Calculated properties

We ran MS2 on TlAgS [P4/nmm] and found that its volume is 23.1 Å³ per atom.
When Mo2NiPt [P2/m] ((2,2) superlattice) is calculated with hybrid DFT (HSE06), the volume is 13.9 Å³ per atom.
When NbVRu4Zn2 [P4/mmm] ((2,2) superlattice) is calculated with PET-MAD-S 1.6 (machine-learned potential), the volume is 14.0 Å³ per atom.
We ran hybrid DFT (HSE06) on AlB2-type TaB2 [P6/mmm] and found that its volume is 9.1 Å³ per atom. Experiment gives it a volume of 8.81 Å³/atom (diffraction).
We ran PET-OMAD-S (machine-learned potential) on SrPtSnSiGe [P4mm] ((2,2) superlattice) and found that its volume is 21.2 Å³ per atom.
When ScNbC2 [P6_3/mmc] is calculated with DFT-PBEsol, the volume is 11.5 Å³ per atom.
We ran DFT-PBEsol on strontium oxide [P6_3/mmc] and found that its volume is 16.5 Å³ per atom. Experiment gives SrO (Fm-3m) a volume of 17.19 Å³/atom (298 K, diffraction).
We ran AFQMC on cadmium metasilicate [Pm-3m] and found that its volume is 9.1 Å³ per atom. When CdSiO3 (P21/c) is measured, the volume is 12.62 Å³/atom (293 K, diffraction).
When Y4O [C2/c] is calculated with SevenNet-0 (machine-learned potential), the volume is 30.2 Å³ per atom.
When YAuO2 [P6_3/mmc] is calculated with DFT (r2SCAN), the volume is 16.5 Å³ per atom.
When Cd2ScN [R-3m] is calculated with r2SCAN+D3(BJ), the volume is 18.2 Å³ per atom.
We ran DFT-PBEsol on Eu2HFCl2 [P21/m] (2 + 2 superlattice) and found that its volume is 18.0 Å³ per atom.
We ran DFT-PBEsol on Hf3Zr3CN [P3] ((1,1) superlattice) and found that its volume is 17.7 Å³ per atom.
We ran DFT (r2SCAN) on Zr2SiGe [P21/c] (2 + 2 superlattice) and found that its volume is 18.2 Å³ per atom.
We ran HISS on Ba2SnPbO6 [P4/mmm] ((1,1) superlattice) and found that its volume is 14.5 Å³ per atom.
When HP3-silicon disulfide is calculated with PET-OMat-S (machine-learned potential), the volume is 23.3 Å³ per atom. Measurements on SiS2 (I-42d) find a volume of 21.34 Å³/atom (diffraction).
When NaCdInS3 [Cm] is calculated with DFT (r2SCAN), the volume is 26.4 Å³ per atom.
When β-cristobalite-type germanium dioxide [I-42d] is calculated with DFT (r2SCAN) (remark: doubtful: two programs disagree under PBEsol), the volume is 16.1 Å³ per atom. Experiment gives GeO2 (P42/mnm) a volume of 9.20 Å³/atom (diffraction).
We ran PBEsol+D3(BJ)+SOC on ceria (CeO2) [Fm-3m] and found that its volume is 12.9 Å³ per atom. As measured, it has a volume of 13.19 Å³/atom (295 K, diffraction).
We ran MACE-MPA-0 (machine-learned potential) on Ba2SrMgSe2S2 [Pm] ((3,3) superlattice) and found that its volume is 29.8 Å³ per atom.
We ran DFT (r2SCAN) on Ti3SnN [Cmcm] and found that its volume is 15.0 Å³ per atom.
We ran MACE-MPA-0 (machine-learned potential) on Co6AlGa [P4/mmm] ((1,1) superlattice) and found that its volume is 11.5 Å³ per atom.
When Ti4WRu3 [P4/mmm] is calculated with r2SCAN+SOC, the volume is 14.8 Å³ per atom.
When PtAlIn [P4/nmm] (1 + 1 superlattice) is calculated with DFT (r2SCAN), the volume is 19.4 Å³ per atom.